Calculated properties

Formula & Space group & Case & experiment & Method & Remark & Result \\
\hline
triclinic CsRb3Cd4O2S4 & P1 & in the unit cell of CsRb3Cd4O2Se4 & - & GW (G0W0@r²SCAN) & - & theoretical band-gap energy 2.70 eV \\
C6H22Br4N2Sn & P-1 & at 1 GPa & - & r²SCAN+D3(BJ) & without LO-TO splitting & highest-frequency Γ mode without LO–TO splitting 3199 1/cm \\
trigonal Fe2Co3Sn & P-3m1 & - & - & PBEsol+DMFT & - & long-time d-shell moment in the paramagnet (maximum over sites) 2.562 Bohr magnetons; largest instantaneous d-shell moment m_inst 2.781 Bohr magnetons \\
monoclinic YMn3Al9 & C2/m & - & - & SevenNet-0 (machine-learned potential) & - & bulk modulus B0 88 GPa \\
tetragonal Ba2ScSnO6 & P4/mmm & ordered P4/mmm structure with 33% unlike-atom pairs & - & TM & doubtful: it includes the strain energy of another functional's geometry & total energy with respect to the Fm-3m-ordered phase 20.38 meV/atom \\
tetragonal Pt3Ni3GeSi2 & I-4m2 & at a pressure of 4 GPa & - & DFT-r2SCAN & - & unit cell dimension a 3.771 Å; lattice parameter c 17.80 Å; crystallographic density Dx 11.68 g/cm^3; average nearest-neighbour interatomic distance 2.367 Å; minimum distance from Ni to its nearest neighbors 2.337 Å; longest Ni bond length in the first coordination shell 2.832 Å \\
triclinic CoAuInSb & P-1 & - & - & PET-OMat-S (machine-learned potential) & - & formation enthalpy -0.02 eV atom⁻¹ \\
rhombohedral Mn2Pd4InSn & R-3m & ferromagnetic (0001) planes stacked antiferromagnetically & - & DFT-PBEsol & - & volume 15.8 A^3/atom \\
monoclinic Fe2Mn & C2/m & ε_[010] = -1.5%, uniaxial & - & HSE03 & - & N(E) within ~0.4 eV of EF 0.441 states/eV per atom; highest spin moment of any atom 3.379 Bohr magnetons \\
NbMo11 & Immm & - & - & DFT-PBEsol & - & N(E) within ~0.4 eV of EF 0.594 states/eV per atom \\
Ru2NiAl3 & P4/mmm & - & - & DFT-r2SCAN & - & formation enthalpy -0.74 eV atom⁻¹ \\
Al2SbBi & R-3m & - & - & DFT-HSE06 & - & volume 24.5 A^3/atom \\
Co7Al & Fm-3m & - & - & DFT-r2SCAN & - & volume 11.1 A^3/atom \\
Sn2GeSeTe2 & P3m1 & -1% biaxial strain in the (0001) plane & - & HSE12s & - & theoretical band-gap energy 0.38 eV \\
orthorhombic dichromium boride & - & ε_[100] = +3%, uniaxial & - & DFT-r2SCAN & - & E_strain 12.60 meV/atom; stress along the uniaxial loading direction (positive for tension) 14.46 GPa \\
monoclinic LaRuGe2 & P2_1/m & - & - & DFT-PBEsol & - & N(E) within ~0.2 eV of EF 0.406 states/eV per atom \\
Ti2Co3Ir & R-3m & - & - & SCAN & doubtful: it includes the strain energy of another functional's geometry & formation enthalpy -0.41 eV atom⁻¹ \\
rhombohedral CoAgAu5 & R3m & - & - & SevenNet-0 (machine-learned potential) & - & Hill shear modulus 13.57 GPa; E_VRH 39.16 GPa; elastic stiffness constant C11 141.8 GPa; elastic stiffness constant C12 117.4 GPa; elastic stiffness constant C13 94.37 GPa; elastic stiffness constant C33 130.9 GPa \\
HgZnSSe & R3m & - & - & Stillinger-Weber (force field) & - & bulk modulus B0 68 GPa \\
B11 TiAu & P4/nmm & +1.5% biaxial strain in the (110) plane & unstrained TiAu (Pm-3m): volume = 17.23 Å³/atom (diffraction) & DFT-r2SCAN & - & volume 17.2 A^3/atom \\
BaTi2SnO6 & P4/mmm & - & - & DFT-r2SCAN & - & volume 12.4 A^3/atom \\
tetragonal Ba2SeH2 & I4/mmm & +1.6% [100] uniaxial strain, lateral dimensions fixed & - & DFT-r2SCAN & doubtful: two programs disagree under PBEsol & hole effective mass (harmonic mean over directions) 2.161 mₑ \\
hexagonal V2SiP2S2 & P-6m2 & - & - & DFT-r2SCAN & - & crystallographic density Dx 3.717 g/cm^3; average nearest-neighbour interatomic distance 2.331 Å; unit cell dimension a 3.538 Å; lattice parameter c 10.55 Å; average distance from the P site to the atoms in its nearest-neighbour shell 2.353 Å \\
hexagonal scandium monophosphide & P-6m2 & ε_[11-20] = +1.5%, uniaxial & - & rSCAN & - & N(E) within ~0.2 eV of EF 0.114 states/eV per atom \\
orthorhombic Cs2SrClI3 & Immm & - & - & BEEF-vdW & doubtful & hole effective mass (harmonic mean over directions) 2.026 mₑ \\
triclinic C6H8Al2O4 & P-1 & at a pressure of 6 GPa & - & HSE06+D3(BJ) & - & volume 7.9 A^3/atom \\
GeZnO2 & P4mm & - & - & rev-vdW-DF2 & - & volume 15.0 A^3/atom \\
orthorhombic TiRuSi & Pnma & ε_[010] = +1%, uniaxial & - & DFT-HSE06 & - & theoretical band-gap energy 0.00 eV \\
orthorhombic GaBN2 & Aem2 & - & - & DFT (LDA) & - & theoretical band-gap energy 2.60 eV \\
TaTiNb4Ge4 & P4/m & +2.25% biaxial strain in the (110) plane & - & PBEsol+DMFT & - & long-time d-shell moment in the paramagnet (maximum over sites) 0.150 Bohr magnetons; largest instantaneous d-shell moment m_inst 1.726 Bohr magnetons; mass enhancement m*/m 1.108 \\
trigonal LuAlSi2 & P-3m1 & - & - & r²SCAN-L & - & N(E) within ~0.2 eV of EF 0.246 states/eV per atom \\
Ru2CoPt4Ti & P4/mmm & - & - & DFT-PBEsol & not the ground state & transverse sound velocity vt of the polycrystalline aggregate 3.054 km/s; θD from the mean sound velocity 420.0 K \\